Q: What does DFT-PBEsol give for Mg3BeSe4 [P-43m]?
A: The computed band gap is 2.60 eV.

Task: estimate the DFT-PBEsol result for tetragonal BaFGeSc [No. 129] (biaxial ε∥ = +2%, (110) plane) (remark: doubtful).
Answer: mean electronic relative permittivity 9.269 and long-wavelength refractive index (mean over directions) 3.045

Q: What does vdW-DF3-opt1 give for cubic PtScZn2 [No. 225]?
A: The density of states within about 0.2 eV of the Fermi level is 0.362 states/eV per atom and the mean Fermi velocity is 6.483 10⁵ m/s.

Q: What does DFT-PBEsol give for tetragonal CuNi2Pb [No. 139]?
A: The volume is 13.5 Å³ per atom.

Task: estimate the HSE12s result for SrIrSi [P4/nmm] (remark: without LO-TO splitting).
Answer: top optical phonon 398 cm⁻¹

Q: What does DFT (LDA) give for orthorhombic BInNP [No. 26] (remark: doubtful: it includes the strain energy of another functional's geometry)?
A: The energy of formation is -0.24 eV per atom.

Q: What does EAM (force field) give for B2 AlNi ([110] axis strained uniaxially by -1%) (remark: without LO-TO splitting)?
A: The top optical phonon is 328 cm⁻¹.

Q: What does PET-MAD-S 1.6 (machine-learned potential) give for tetragonal ClH2MgRb [No. 123]?
A: The volume is 18.7 Å³ per atom.

Q: What does TPSS give for tetragonal Al2FeRh [No. 123]?
A: The density of states within about 0.2 eV of the Fermi level is 0.655 states/eV per atom, the mean Fermi velocity is 3.295 10⁵ m/s, the spin polarisation near the Fermi level is -53.12 % and the largest spin moment on one atom is 0.351 μB.

In the lab, unstrained MgTe (wurtzite, P63mc) shows a density of 3.86 g/cm³ (calculated (X-ray) density).
Task: estimate the DFT (r2SCAN) result for B8 MgTe (biaxial ε∥ = +1.5%, (11-20) plane).
Answer: lattice constant c 6.968 Å, density 4.700 g/cm³, mean distance to the nearest neighbour 2.982 Å, shortest distance from Te to its first shell of neighbours 2.982 Å, longest distance from Te to its first shell of neighbours 3.019 Å and strain normal to the (11-20) plane -1.047 %

Q: What does MACE-MPA-0 (machine-learned potential) give for TiMnPb [P63/mmc]?
A: The lowest optical phonon at the zone centre (negative if imaginary) is 37.17 cm⁻¹.

In the lab, unstrained O6Ru2Sr (P-31m) shows a band gap of 0.4 eV (single crystal, 10 K, Ru L3 RIXS).
Task: estimate the hybrid DFT (HSE06) result for trigonal O6Ru2Sr [No. 162] (biaxial ε∥ = +1.6%, (10-10) plane).
Answer: computed band gap 0.00 eV

Task: estimate the mTASK result for palmierite-type Ba3O8P2 (+2.25% shear, axes [1-100] and [11-20]).
Answer: computed smallest direct gap 7.576 eV

Q: What does hybrid DFT (HSE06) give for rhombohedral AsCsNa2 [No. 160] (at the lattice parameters of CsNa2P)?
A: The computed band gap is 0.45 eV.

Task: estimate the DFT-PBEsol result for monoclinic LaLuO6Y2 [No. 6].
Answer: volume 13.7 Å³ per atom

Q: What does DFT (r2SCAN) give for cubic HfV4W [No. 216] (remark: doubtful)?
A: The resistivity at 300 K is 159.5 μΩ cm.

Q: What does DFT (r2SCAN) give for rhombohedral In2LaO6Sc [No. 148]?
A: The volume is 15.1 Å³ per atom.

Q: What does DFT (r2SCAN) give for tetragonal Co2RuSi2 [No. 139] ((001) biaxial strain, ε∥ = +2%, ε⊥ = 0)?
A: The density of states within about 0.2 eV of the Fermi level is 0.527 states/eV per atom, the spin polarisation near the Fermi level is -62.03 %, the largest spin moment on one atom is 1.379 μB, the energy relative to the unstrained cell is -20.01 meV/atom and the mean in-plane stress, positive in tension is 4.686 GPa.

Q: What does r2SCAN+rVV10 give for trigonal CaClI [No. 156]?
A: The lowest optical phonon at the zone centre (negative if imaginary) is 106.5 cm⁻¹.

Task: estimate the WC result for HfTi2Ir9 [P-3m1].
Answer: density of states within about 0.4 eV of the Fermi level 0.716 states/eV per atom

In experiments on unstrained ZrAl2 (P63/mmc), the band gap is 0 eV (a metal, no gap).
Task: estimate the HSEsol result for ZrAl2 [P6/mmm] (-4.5% uniaxial strain along [1-100]).
Answer: computed band gap 0.00 eV

Q: What does DFT (r2SCAN) give for monoclinic ordered Ga1.5Al0.5NP [No. 8] (remark: without LO-TO splitting)?
A: The top optical phonon is 571 cm⁻¹.

Task: estimate the RPA@r2SCAN result for Li5InO4 [C2/m].
Answer: energy of formation -1.92 eV per atom

Task: estimate the SevenNet-l3i5 (machine-learned potential) result for In5Sn [C2/m].
Answer: lowest optical phonon at the zone centre (negative if imaginary) -26.43 cm⁻¹

Q: What does DFT (r2SCAN) give for CdHg3STe3 [Amm2] (+0.8% biaxial strain in the (001) plane)?
A: The lowest optical phonon at the zone centre (negative if imaginary) is 13.57 cm⁻¹.

Q: What does TM give for Mg2HfZr3In6 [I4mm]?
A: The computed band gap is 0.00 eV.

Q: What does HISS give for B2AsN [P-4m2] (+0.5% biaxial strain in the (001) plane)?
A: The computed smallest direct gap is 1.233 eV, the energy relative to the unstrained cell is 0.707 meV/atom and the mean in-plane stress, positive in tension is 2.442 GPa.

Experiment gives AlFe3 (Fm-3m) an ordered moment of 1.5 μB (for Fe).
Task: estimate the hybrid DFT (HSE06) result for D03 AlFe3.
Answer: density of states within about 0.2 eV of the Fermi level 0.531 states/eV per atom, spin polarisation near the Fermi level -57.19 % and largest spin moment on one atom 3.114 μB

Task: estimate the r2SCAN+D4 result for cubic ordered GaP0.875As0.125 [No. 216].
Answer: computed band gap 1.70 eV

When BiOF (P4/nmm) is measured, the band gap is 3.4 eV.
Task: estimate the DFT-PBEsol result for BiOF [R-3m].
Answer: computed smallest direct gap 3.051 eV

Q: What does DFT (LDA) give for La2CoSn [R3m] (-0.8% biaxial strain in the (11-20) plane)?
A: The density of states within about 0.2 eV of the Fermi level is 0.903 states/eV per atom, the mean Fermi velocity is 2.503 10⁵ m/s, the energy relative to the unstrained cell is 0.540 meV/atom and the mean in-plane stress, positive in tension is -0.492 GPa.

As measured, unstrained La4O12Ti3 (R-3) has a band gap of 3.95 eV (powder, diffuse reflectance onset).
Task: estimate the PBEsol+U result for rhombohedral La4O12Ti3 [No. 148] (biaxial ε∥ = +1.5%, (0001) plane).
Answer: computed smallest direct gap 3.151 eV